LiCdGa (space group #62), wavelength: 350, thickness: 10
functional: GGA-PBEsol
yellowness b*: -3
chroma C*: 3
share of sunlight that a flat surface absorbs: 26 %
transmittance of daylight through a film 10 nm thick: 11 %
width of the hyperbolic range of photon energy: 0.00 eV
contrast of the reflectance between polarisations at 350 nm: 5 points

Lu₃Al₂F₁₅ (space group #167)
functional: r²SCAN, of the electrons alone, at long wavelengths
refractive index: 1.415
birefringence: 0.007

Rb₂Ge₂O₃ (space group #166)
functional: HSE06
volume: 21.0 Å³/atom

RhBe₂ (space group #227)
functional: linear response in r²SCAN
electron-phonon coupling λ in r2SCAN: 0.38

SrCa₂Sc₆O₁₂ (space group #147)
functional: HSE06
calculated band gap: 4.53 eV

La₃TiAs₅ (space group #193)
functional: r²SCAN+rVV10
volume: 23.0 Å³/atom

BiSbO2I2 (space group P4mm)
functional: HSE06
calculated band gap: 1.93 eV

ordered MoGa₀.₅Al₀.₅B₂ (space group #187)
functional: r²SCAN
density: 6.67 g/cm³
cohesive energy: 5.49 eV/atom
states at Fermi level: 0.365 per eV per atom

ZnGe₄S₅ (space group #156)
functional: HSE06
calculated least direct gap: 1.56 eV

rubidium tetrafluoroaluminate (space group #123)
functional: r²SCAN
magnetic moment: 0.00 μB/atom

half-Heusler DyPdSb, temperature: 300
functional: r²SCAN
lattice thermal conductivity in its best direction at 300 K by the Boltzmann equation in r2SCAN: 6.89 W/(m K)
mean lattice thermal conductivity with one isotope of each element at 300 K by the Boltzmann equation in r2SCAN: 7.06 W/(m K)
share of the heat-carrying phonons' scattering that is by four-phonon collisions at 300 K by the Boltzmann equation in r2SCAN: 8 %
free path beyond which half of the heat is carried at 300 K by the Boltzmann equation in r2SCAN: 28.9 nm

ScIrAl₂ (space group #225)
functional: GGA-PBE
magnetic moment: 0.00 μB/atom

BaTl₂Ga₂ (space group #139)
functional: r²SCAN
magnetic moment: 0.00 μB/atom

BaGa₃Ge (space group #107), wavelength: 200, thickness: 10
functional: r²SCAN
chroma C*: 3
share of sunlight that a flat surface absorbs: 38 %
transmittance of daylight through a film 10 nm thick: 16 %
width of the hyperbolic range of photon energy: 0.00 eV
contrast of the reflectance between polarisations at 200 nm: 2 points

ErGa (space group #63)
functional: r²SCAN
volume: 22.9 Å³/atom

Li₂IrN (space group #71)
functional: anisotropic Eliashberg theory in r²SCAN
superconducting temperature by anisotropic Eliashberg theory in r2SCAN: 2.5 K

Li5Bi6 (space group Immm)
functional: anisotropic Eliashberg theory in PBEsol
superconducting temperature by anisotropic Eliashberg theory: 2.3 K

HfMoAl (space group #63)
functional: r²SCAN
mean linear thermal expansion at 300 K in the full quasi-harmonic approximation by r2SCAN: 7.0 10⁻⁶/K
share of the positive part of the expansion at 300 K that modes with a negative Grüneisen parameter cancel, by r2SCAN: 0.0 %

cotunnite-type CaCl2 (space group Pnma)
functional: r²SCAN+rVV10
magnetic moment: 0.00 μB/atom

PaNS (space group #129)
functional: r²SCAN+D4
density-of-states mass of the electrons: 0.91 mₑ
electrons' least distance to the next band, among the states near their edge: 0.56 eV
electron mass in the lightest direction: 0.70 mₑ
electron mass in the heaviest direction: 1.71 mₑ
electrons' distance to the next band at their edge: 0.66 eV
density-of-states mass of the holes: 0.47 mₑ

double perovskite NiMnIn₂O₆
functional: r²SCAN+U
largest atomic moment: 2.73 μB
magnetisation: 0.56 T
lead of parallel spins over the best other order: 9 meV per magnetic atom
experiment: ordered moment 3 μB (for Mn, 1.5 K, neutron powder diffraction)

Nd₃TaO₇ (space group #63)
functional: r²SCAN
formation energy: -3.58 eV/atom

LiCo3MoO5 (space group C2/c)
functional: r²SCAN+U
formation energy: -1.55 eV/atom

CsZnP (space group P-6m2)
functional: r²SCAN+rVV10
formation energy: -0.55 eV/atom

Y₂₀Al₁₉B₁₈ (space group #164)
functional: r²SCAN
magnetic moment: 0.00 μB/atom

barium fluoride (space group #164)
functional: HSE06
calculated band gap: 8.02 eV
experiment: BaF2 (cubic fluorite, Fm-3m): band gap 11.0 eV

K2SiP2 (space group Ibam)
functional: r²SCAN+rVV10
formation energy: -0.61 eV/atom

Sr₂Sb₂O₂Se₃ (space group #15)
functional: r²SCAN+rVV10 with independent particles and HSE06's gap, where absorption reaches 1 per μm
remark: by direct transitions alone, 0.09 eV above the indirect gap
photon energy at which absorption reaches 1 per μm: 1.74 eV

TlAsTe₂ (space group #166)
functional: r²SCAN+rVV10
volume: 30.2 Å³/atom

BiAsTe₂Se (space group #160)
functional: r²SCAN+rVV10
volume: 29.6 Å³/atom

ScRh₂B₂ (space group #144)
functional: r²SCAN, from the Fermi surface
mean plasma frequency: 1.91 eV

Sr₂BiH (space group #129)
functional: r²SCAN
calculated band gap: 1.11 eV